## NiAs2O6 (P-31m)
DFT (PBEsol) results
elastic stiffness c44: 68.88 GPa
highest spin magnetic moment among all atomic sites: 1.611 μB
ν (Hill average): 0.276
longitudinal wave velocity of the polycrystalline aggregate: 7.118 km/s
transverse elastic wave velocity in the polycrystal: 3.961 km/s
Θ_D (elastic): 615.1 K
expt.: ordered moment = 2.11 μB (for Ni, neutron powder diffraction)

## HfSSe (P3m1)
PET-OMat-S+D3(BJ) (machine-learned potential) results
elastic stiffness c44: 14.92 GPa

## Ga4SbAs2P (P-42m)
PBE+D3 results
remark: doubtful
elastic stiffness c44: 46.46 GPa
ν (Hill average): 0.241
empirical Vickers hardness estimate: 5.747 GPa
longitudinal wave velocity of the polycrystalline aggregate: 4.726 km/s
transverse elastic wave velocity in the polycrystal: 2.762 km/s
Θ_D (elastic): 315.3 K

## tungsten phosphide (WP) (I4_1md), on the lattice of TaP
DFT-LDA results
remark: doubtful: differences from other cells or methods may come from unequal k-meshes, smearings or other settings
elastic stiffness c44: 102.3 GPa
ν (Hill average): 0.266
longitudinal wave velocity of the polycrystalline aggregate: 5.297 km/s
transverse elastic wave velocity in the polycrystal: 2.990 km/s
Θ_D (elastic): 399.0 K
expt.: unstrained WP (Pnma): Debye temperature = 472 K (single crystal, calorimetric, low-temperature specific heat)

## HgBe2SeTe2 (I-4m2)
WC results
remark: doubtful
elastic stiffness c44: 36.45 GPa
ν (Hill average): 0.318
longitudinal wave velocity of the polycrystalline aggregate: 4.006 km/s
transverse elastic wave velocity in the polycrystal: 2.070 km/s
Θ_D (elastic): 240.4 K

## scandium bismuth aluminum oxide (ScBi2AlO6) (R3)
MACE-MPA-0 (machine-learned potential) results
elastic stiffness c44: 40.24 GPa
ν (Hill average): 0.271
longitudinal wave velocity of the polycrystalline aggregate: 4.629 km/s
transverse elastic wave velocity in the polycrystal: 2.594 km/s
Θ_D (elastic): 366.2 K

## ordered GeS0.5Se0.5 (R-3m)
DFT (PBE) results
elastic stiffness c44: 61.90 GPa
ν (Hill average): 0.198
longitudinal wave velocity of the polycrystalline aggregate: 4.947 km/s
transverse elastic wave velocity in the polycrystal: 3.036 km/s
Θ_D (elastic): 359.6 K

## Co-Pt-Cu-Ni compound CoPtCuNi (P4mm)
EAM (force field) results
elastic stiffness c44: 93.24 GPa
ν (Hill average): 0.348
longitudinal wave velocity of the polycrystalline aggregate: 4.307 km/s
transverse elastic wave velocity in the polycrystal: 2.082 km/s
Θ_D (elastic): 304.6 K

## lutetium niobium oxide (LuNbO2) (R-3m)
MACE-MPA-0 (machine-learned potential) results
elastic stiffness c44: 97.95 GPa
ν (Hill average): 0.311
longitudinal wave velocity of the polycrystalline aggregate: 5.642 km/s
transverse elastic wave velocity in the polycrystal: 2.954 km/s
Θ_D (elastic): 426.6 K

## Fe2CoNi (P4mm)
MEAM (force field) results
elastic stiffness c44: 128.7 GPa
ν (Hill average): 0.366

## tantalum niobium vanadium nitride (TaNbVN3) (P-6)
PET-OMat-S (machine-learned potential) results
elastic stiffness c44: 143.8 GPa

## WC-type HfS (P-6m2)
DFT (PBEsol) results
elastic stiffness c44: 158.6 GPa
ν (Hill average): 0.246
longitudinal wave velocity of the polycrystalline aggregate: 5.387 km/s
transverse elastic wave velocity in the polycrystal: 3.128 km/s
Θ_D (elastic): 405.2 K